Computed values

1. pyroxene-type GaBiO$_3$, -0.75% biaxial strain in the (010) plane: r²SCAN lattice constant a 5.391 Å, lattice constant b 5.173 Å, lattice constant c 9.895 Å, density 7.864 g/cm³, mean distance to the nearest neighbour 1.917 Å, shortest distance from Ga to its first shell of neighbours 1.846 Å; vs experiment: GaBiO3 (Pcca): a = 5.416, b = 5.133, c = 9.937 Å (time-of-flight neutron powder diffraction, on the paper's own axes)
2. Mg3BN3 (P63/m), at 9 GPa: r²SCAN lattice constant a 5.936 Å, lattice constant c 4.357 Å, density 3.141 g/cm³, mean distance to the nearest neighbour 1.720 Å, shortest distance from N to its first shell of neighbours 1.489 Å, longest distance from N to its first shell of neighbours 1.489 Å; vs experiment: Mg3BN3 (hexagonal, Mg3BN3(I), low-pressure phase, P63/mmc): density = 2.39 g/cm³
3. PdSbAs (Pmn2$_1$, no. 31): r²SCAN lattice constant a 3.951 Å, lattice constant b 5.121 Å, lattice constant c 6.323 Å, density 7.868 g/cm³, mean distance to the nearest neighbour 2.556 Å, shortest distance from Pd to its first shell of neighbours 2.513 Å
4. Co$_2$MnGe (Fm$\bar{3}$m, no. 225), +1.6% uniaxial strain along [111]: r²SCAN lattice constant a 5.703 Å, density 8.793 g/cm³, mean distance to the nearest neighbour 2.458 Å, shortest distance from Mn to its first shell of neighbours 2.460 Å, longest distance from Mn to its first shell of neighbours 2.497 Å, mean transverse strain -0.348 %; vs experiment: unstrained Co2MnGe (L2_1 Heusler, Fm-3m): a = 5.74 Å
5. GaRhIrSc (I$\bar{4}$m2, no. 119): r²SCAN lattice constant a 4.386 Å, lattice constant c 6.196 Å, density 11.42 g/cm³, mean distance to the nearest neighbour 2.685 Å, mean distance from Ga to its 8 nearest neighbours 2.685 Å
6. In$_2$Au (Fm$\bar{3}$m, no. 225), -0.8% uniaxial strain along [111]: r²SCAN lattice constant a 6.572 Å, density 9.984 g/cm³, mean distance to the nearest neighbour 2.837 Å, shortest distance from Au to its first shell of neighbours 2.837 Å, longest distance from Au to its first shell of neighbours 2.849 Å, mean transverse strain 0.319 %; vs experiment: unstrained In2Au (Fm-3m): density = 10.3 g/cm³; unstrained In2Au (fluorite, Fm-3m): a = 6.52 Å (298 K)
7. ZnNiSc$_2$ (Cmmm, no. 65): r²SCAN lattice constant a 4.542 Å, lattice constant b 4.543 Å, lattice constant c 6.596 Å, density 5.221 g/cm³, mean distance to the nearest neighbour 2.774 Å, mean distance from Ni to its 8 nearest neighbours 2.739 Å
8. ZnMgO$_2$ (P4/nmm, no. 129), at 1.5 GPa: r²SCAN lattice constant a 2.990 Å, lattice constant c 8.453 Å, density 5.346 g/cm³, mean distance to the nearest neighbour 2.095 Å, shortest distance from Zn to its first shell of neighbours 2.115 Å, longest distance from Zn to its first shell of neighbours 2.139 Å
9. Si$_5$C$_3$ (Amm2, no. 38), at 16 GPa: GGA-PBEsol lattice constant a 2.695 Å, lattice constant b 6.342 Å, lattice constant c 10.38 Å, density 3.304 g/cm³, mean distance to the nearest neighbour 1.789 Å, shortest distance from Si to its first shell of neighbours 1.818 Å
10. Si$_4$Ge$_3$Sn (Cm, no. 8): r²SCAN lattice constant a 14.36 Å, lattice constant b 4.008 Å, lattice constant c 6.557 Å, density 3.968 g/cm³, mean distance to the nearest neighbour 2.406 Å, β of the conventional cell 95.46 °
11. O (P4$_2$/mnm, no. 136), at 4.5 GPa: HSE06+D3 (remark: doubtful: two programs disagree under rVV10) lattice constant a 4.095 Å, mean distance to the nearest neighbour 1.206 Å, shortest distance from O to its first shell of neighbours 1.206 Å, longest distance from O to its first shell of neighbours 1.206 Å, change in volume -30.26 %
12. Ag$_5$Ni (Cmmm, no. 65): r²SCAN lattice constant a 4.054 Å, lattice constant b 11.94 Å, lattice constant c 3.992 Å, density 10.28 g/cm³, mean distance to the nearest neighbour 2.776 Å, shortest distance from Ag to its first shell of neighbours 2.771 Å
13. rock-salt PbTe (Fm$\bar{3}$m, no. 225), +2.4% uniaxial strain along [111]: r²SCAN lattice constant a 6.554 Å, density 7.906 g/cm³, mean distance to the nearest neighbour 3.277 Å, shortest distance from Pb to its first shell of neighbours 3.277 Å, longest distance from Pb to its first shell of neighbours 3.277 Å, mean transverse strain -0.786 %; vs experiment: unstrained PbTe (cubic, Fm-3m): density = 8219 kg/m³ (300 K); unstrained PbTe (fcc, Fm-3m): a = 6.454 Å (298 K)
14. AlTa$_5$ (Cmmm, no. 65): r²SCAN lattice constant a 4.520 Å, lattice constant b 13.62 Å, lattice constant c 3.439 Å, density 14.62 g/cm³, mean distance to the nearest neighbour 2.815 Å
15. Hf$_2$SrBa$_3$S$_8$ (C2, no. 5): r²SCAN lattice constant a 11.06 Å, lattice constant b 7.781 Å, lattice constant c 9.880 Å, density 4.348 g/cm³, mean distance to the nearest neighbour 2.575 Å, β of the conventional cell 91.61 °
16. AlIn$_6$P$_7$ (R3m, no. 160): r²SCAN lattice constant a 4.132 Å, lattice constant c 70.93 Å, density 4.430 g/cm³, mean distance to the nearest neighbour 2.512 Å
17. TeBr$_3$ (Cm, no. 8), at 1.5 GPa: HSE06+D3 lattice constant a 6.650 Å, lattice constant b 11.53 Å, lattice constant c 7.008 Å, density 4.790 g/cm³, mean distance to the nearest neighbour 2.612 Å, shortest distance from Br to its first shell of neighbours 2.538 Å
18. VNO2F6 (Cmmm), at 4 GPa: r2SCAN+D3(BJ) lattice constant a 6.559 Å, lattice constant c 5.297 Å, density 3.236 g/cm³, mean distance to the nearest neighbour 1.574 Å
19. Ga$_5$N$_3$As$_2$ (R3m, no. 160): r²SCAN lattice constant a 3.499 Å, lattice constant c 43.77 Å, density 5.804 g/cm³, mean distance to the nearest neighbour 2.067 Å, shortest distance from Ga to its first shell of neighbours 1.930 Å, longest distance from Ga to its first shell of neighbours 2.388 Å
20. GeBiSe$_3$ (R$\bar{3}$, no. 148): r2SCAN+D3(BJ) lattice constant a 6.868 Å, lattice constant c 20.43 Å, density 6.191 g/cm³, mean distance to the nearest neighbour 2.490 Å, mean distance from Bi to its 6 nearest neighbours 2.975 Å
21. Ag$_3$Pd$_5$ (Cmmm, no. 65): r²SCAN lattice constant a 7.881 Å, lattice constant b 8.087 Å, lattice constant c 3.946 Å, density 11.30 g/cm³, mean distance to the nearest neighbour 2.787 Å
22. Sn$_2$HfS$_4$Se$_2$ (Cm, no. 8), +2.4% biaxial strain in the (001) plane: r2SCAN+D3(BJ) lattice constant a 19.80 Å, lattice constant b 3.787 Å, lattice constant c 5.963 Å, density 5.216 g/cm³, mean distance to the nearest neighbour 2.589 Å, shortest distance from S to its first shell of neighbours 2.531 Å
23. L10 GaTi: r²SCAN lattice constant a 2.798 Å, lattice constant c 3.941 Å, density 6.327 g/cm³, mean distance to the nearest neighbour 2.793 Å, shortest distance from Ga to another atom 2.793 Å
24. AuCd-type IrMo: r²SCAN lattice constant a 4.428 Å, lattice constant b 2.758 Å, lattice constant c 4.824 Å, density 16.25 g/cm³, mean distance to the nearest neighbour 2.713 Å, shortest distance from Ir to its first shell of neighbours 2.713 Å; vs experiment: a = 4.429, b = 2.752, c = 4.804 Å (polycrystal, X-ray powder diffraction, on the paper's own axes)